First-principles data

SrBe2N2 in No. 140 by r2SCAN → net moment 0.00 μB/atom
huanzalaite (MgWO4) by r2SCAN → volume 10.9 Å³/atom; vs measured: volume 10.98 Å³/atom (diffraction)
gupeiite (Fe3Si) by OFR2 → volume 10.6 Å³/atom; vs measured: volume 11.24 Å³/atom (diffraction)
Ta2ZnGa2Al3 in No. 115 by r2SCAN → density 8.72 g/cm³, energy above competing phases 58 meV/atom, cohesive energy 4.47 eV/atom, states at Fermi level 0.23 per eV per atom
Zr4CuGa in No. 97 by r2SCAN → mass that the first step takes up as H2 0.53 %
Mg6MnO8 in Fm-3m, (311) surface by r2SCAN+U (remark: may be polar) → surface energy 2.18 J/m2
YPd2Al in No. 194 by r2SCAN → theoretical band gap 0.00 eV
layered LiCoO2 in R-3m by HSE06 → theoretical least direct gap 4.32 eV
V4Zn5 in No. 139 by r2SCAN → energy of formation -0.08 eV/atom
MgCd3Te4 in No. 38 by r2SCAN+rVV10 → volume 34.3 Å³/atom
Ca5La3S8 in No. 166 by r2SCAN → volume 24.0 Å³/atom
Er3GaS6 in No. 36 by HSE06 → density 5.70 g/cm³, energy above competing phases 3 meV/atom; vs measured: density 5.83 g/cm³ (orthorhombic, X-ray density)
ZrPd15In4 in No. 123, (115) face by r2SCAN → work function 4.68 eV
Nb3Al3C in No. 227 by r2SCAN → energy of formation -0.51 eV/atom
Sr5(BO3)3Br in No. 20 by HSE06 → theoretical least direct gap 5.74 eV
Hg2BeTe3 in No. 36, (310) face by r2SCAN → surface energy 0.18 J/m2
Fe4Pt in I4/mmm, (118) surface by r2SCAN → surface energy 2.39 J/m2
Cu2MnIn in No. 225 by r2SCAN → density 8.39 g/cm³, energy above competing phases 25 meV/atom, cohesive energy 3.41 eV/atom, states at Fermi level 0.34 per eV per atom; vs measured: density 8.24 g/cm³ (Heusler)
CaBeO2 in No. 152, (02-21) face by r2SCAN → surface energy 1.42 J/m2
W3NiB3 in No. 63 by r2SCAN → net moment 0.00 μB/atom
alpha-GeS by HSE06 → theoretical least direct gap 1.70 eV; vs measured: smallest direct gap 1.59 eV (single crystal, 295 K, photoreflectance)
In4AsP3 in I-42m by HSE06 → theoretical band gap 1.10 eV
trirutile-type Bi2MgO6 by r2SCAN → shear modulus 70 GPa, Young's modulus 181 GPa
SbSiSe3 in No. 148 by r2SCAN+rVV10 → volume 26.4 Å³/atom
anti-Ruddlesden-Popper Sr4P2O by r2SCAN → net moment 0.00 μB/atom
Ag2HgSiSe4 in No. 31 by HSE06 → theoretical least direct gap 1.01 eV, density 6.06 g/cm³, energy above competing phases -6 meV/atom
AgCd2GaS4 in Pmn21 by the Wannier-Mott model (on r2SCAN's masses and permittivity) (remark: by the Wannier-Mott model) → binding energy of the lowest singlet exciton on G0W0's levels 0.053 eV
Tl in No. 194, without spin polarization by r2SCAN → volume 30.1 Å³/atom; vs measured: Tl (P63/mmc): volume 28.57 Å³/atom (297 K, diffraction)
Zr2SbP in P63/mmc by r2SCAN → energy of formation -1.29 eV/atom
monoclinic SrBiO3 by HSE06 → theoretical least direct gap 2.02 eV
Sr3AsP2 in P-62m by r2SCAN → net moment 0.00 μB/atom
Pb5Bi2S8 in No. 164 by r2SCAN+rVV10 → volume 26.2 Å³/atom